First-principles data

rhombohedral RbGeBr3 in R3m, start: r²SCAN
functional: derived from G0W0@r2SCAN
calculated absolute deviation of the G₀W₀ quasiparticle gap from 1.7 eV: 0.15 eV

NaSnAs in P63mc
functional: GGA-PBEsol
constant-volume pressure rise per kelvin at 300 K from DFT-PBEsol: 1.57 MPa/K
adiabatic compression heating coefficient at 300 K calculated with PBEsol: 11.5 K/GPa

hexagonal Ni5LaH3 in P6mm
functional: r2SCAN meta-GGA
cell volume per atom: 10.6 A^3/atom

rhombohedral Ba2NF in R-3m
functional: G0W0@r2SCAN (with r2SCAN's spin-orbit coupling added)
calculated smallest direct gap from G0W0 with spin-orbit coupling: 2.07 eV
calculated difference between the direct and fundamental band gaps (G0W0+SOC): 0.00 eV

orthorhombic RbIO3 in Cmc21
functional: at 0 K, r2SCAN
max. clamped EO coefficient r_ij: 6.22 pm/V
highest clamped EO figure of merit n³r: 37.3 pm/V
n³r^S/ε in the optimum orientation (ε ∥ applied field): 4.71 pm/V

LiAu2 in I4/mmm
functional: r2SCAN meta-GGA
cell volume per atom: 16.0 A^3/atom

B2 TlLi
functional: isotropic Eliashberg theory in PBEsol
isotropic Migdal–Eliashberg critical temperature: 2.1 K

KAsF6 in F-43m
functional: HSE06, on the structure from r2SCAN+rVV10
electronic contribution to the relative permittivity at the HSE06 level: 1.77

Ca2Al5Si in P4/mmm, wavelength: 532, thickness: 10
functional: PBEsol, for the best-conducting or the mean polarisation
energy ħω_pl of the lowest plasma resonance (highest-conductivity or mean polarisation): 14.06 eV

tetragonal Al2CaS4 in I-4
functional: GGA-PBEsol
crystal density: 2.40 g/cc

clinopyroxene ZnCaGe2O6 in C2/c
functional: a calculation of effective masses (r2SCAN on HSE06's structure, without spin-orbit coupling)
average hole effective mass: 4.89 m_e
electron DOS mass: 0.36 m_e
minimum directional electron effective mass: 0.35 m_e
m*_e along the heaviest axis: 0.38 m_e
splitting between the lowest and next conduction bands at the conduction band minimum: 2.39 eV
valence-band DOS effective mass: 8.07 m_e

rhombohedral PbCaSe2 in R-3m
functional: r2SCAN meta-GGA
remark: without LO-TO splitting
highest phonon wavenumber at q = 0 (without LO–TO splitting): 197 1/cm

Zr3Ga2 in P4/mbm
functional: r2SCAN meta-GGA
cell volume per atom: 20.0 A^3/atom
measured: volume = 19.94 Å³/atom (diffraction)

NaAsF6 in R3
functional: r2SCAN meta-GGA
remark: without LO-TO splitting
highest phonon wavenumber at q = 0 (without LO–TO splitting): 684 1/cm

monoclinic SnPb2F6 in P21/m
functional: r2SCAN+rVV10
remark: without LO-TO splitting
highest phonon wavenumber at q = 0 (without LO–TO splitting): 401 1/cm

triclinic Ga2BeMgTe5 in P1
functional: r2SCAN meta-GGA
net magnetization: 0.00 μB per atom

orthorhombic SnPbBaLi in Cmcm, pair: Pb Sn
functional: PET-MAD, in a cluster expansion on structures that the potential relaxed and DFT didn't
critical temperature for disordering predicted by a machine-learned interatomic potential's cluster expansion: 290 K
temperature for complete loss of chemical long-range order from an MLIP cluster expansion (CE): 2178 K
cluster-expansion antisite content at 1000 K based on a machine-learning force field: 39.5 %
ordering energy from an MLIP-based cluster expansion: 9 meV per atom

hexagonal NbCuS2 in P63/mmc
functional: r2SCAN meta-GGA
heat of formation: -0.87 eV/atom

AgBiHgS3 in Cc
functional: HSE06 with spin-orbit coupling
HSE06+SOC band gap: 1.34 eV
VB-edge spin splitting Δ_v from HSE06: 32 meV
conduction-band-edge spin splitting calculated with HSE06: 166 meV
HSE06 VBM valley splitting: 0.000 meV
difference between the minimum direct gap and the fundamental gap (HSE06+SOC): 0.14 eV

tetragonal GaCuGe2P4 in I-4
functional: r2SCAN meta-GGA
net magnetization: 0.00 μB per atom

Si2(CN2)N2 in Aea2
functional: r2SCAN+D4
cell volume per atom: 13.1 A^3/atom

monoclinic InLiI in C2/m
functional: r2SCAN meta-GGA
heat of formation: -0.83 eV/atom

langbeinite-type W3Mg2Cs2O12
functional: r2SCAN meta-GGA
cell volume per atom: 17.1 A^3/atom
measured: volume = 16.94 Å³/atom (296 K, diffraction)

CsInSi2S6 in I4/mcm
functional: r2SCAN+rVV10
crystal density: 2.73 g/cc
cohesion energy: 4.07 eV/atom

rhombohedral BiLiSe2 in R-3m
functional: HSE06 hybrid DFT
calculated lowest direct bandgap: 1.57 eV
crystal density: 6.46 g/cc
energy above the convex hull of competing phases: -7 meV per atom

monoclinic Ag5LaBa2S6 in C2/m
functional: r2SCAN meta-GGA
heat of formation: -1.26 eV/atom

monoclinic NbCl4 in C2/m
functional: r2SCAN+D4
interchain binding energy: 107 meV/Å

rhombohedral SnLi2TeO6 in R3, temperature: 300, carriers: electrons, doping: 19
functional: r2SCAN meta-GGA
AMSET-calculated n-type mobility at 300 K along the axis with the second-highest mobility: 68 cm² V⁻¹ s⁻¹
Fröhlich scattering fraction for electrons in the impurity-free crystal at 300 K: 94 %
electron POP scattering rate at 300 K (undoped crystal): 44.3 per ps
μ_e (n = 10¹⁹ cm⁻³, 300 K, AMSET): 70 cm² V⁻¹ s⁻¹
σ (AMSET, n_e = 10¹⁹ cm⁻³, T = 300 K): 113 S/cm
peak n-type ZT at 300 K with an assumed lattice thermal conductivity: 0.10

tetragonal Cd4RbSb3 in P4/mmm
functional: r2SCAN+rVV10
cell volume per atom: 30.9 A^3/atom

tetragonal Bi2NdO4I in P4/mmm
functional: r2SCAN meta-GGA
remark: 4f moments left out
net magnetization: 0.00 μB per atom

MgPt2Cd in P4/mmm
functional: r2SCAN meta-GGA
r2SCAN plasma frequency: 7.13 eV
electrical resistivity of a square nanowire 8 nm wide at 300 K (r2SCAN): 14.9 uOhm cm
electrical resistivity due to phonon scattering at 77 K, calculated with Ziman's formula and the r2SCAN functional: 0.76 uOhm cm
r2SCAN phonon-limited TCR at 300 K: 0.35 % per K
Drude momentum relaxation time at T = 300 K calculated with r²SCAN: 25.7 fs
resistivity anisotropy ρ_max/ρ_min: 1.35

hexagonal VScB4 in P6/mmm
functional: r2SCAN meta-GGA
crystal density: 4.38 g/cc
energy above the convex hull of competing phases: 26 meV per atom
cohesion energy: 6.44 eV/atom
electronic density of states at the Fermi level N(E_F): 0.19 per eV per atom